First-principles data

r2SCAN meta-GGA predicts that the zirconium tin antimonide Zr10Sn3Sb3 [#189] has a formation energy of -0.7 eV per atom.
r2SCAN meta-GGA predicts that the rubidium indium oxide RbInO [#12] has a formation energy of -1.2 eV per atom.
In experiments on CoLaO3 (R-3c), the formation enthalpy is -1232 kJ/mol (powder, 298.15 K, acid solution calorimetry). r2SCAN+U+rVV10 gives rhombohedral perovskite CoLaO3 a formation energy of -2.5 eV per atom.
r2SCAN+U predicts that Ni3(PO4)(P2O7) [P21/c] has a formation energy of -2.0 eV per atom.
r2SCAN meta-GGA gives the Ca-Ga-Bi compound Ca5Ga2Bi [#140] a formation energy of -0.6 eV per atom.
r2SCAN0 gives MgGaF5 [C2/c] a formation energy of -3.3 eV per atom.
r2SCAN meta-GGA predicts that the cobalt manganese oxide Co2Mn3O8 [#31] has a formation energy of -1.8 eV per atom.
r2SCAN+rVV10 predicts that PbHo3Te2 [Immm] has a formation energy of -1.3 eV per atom.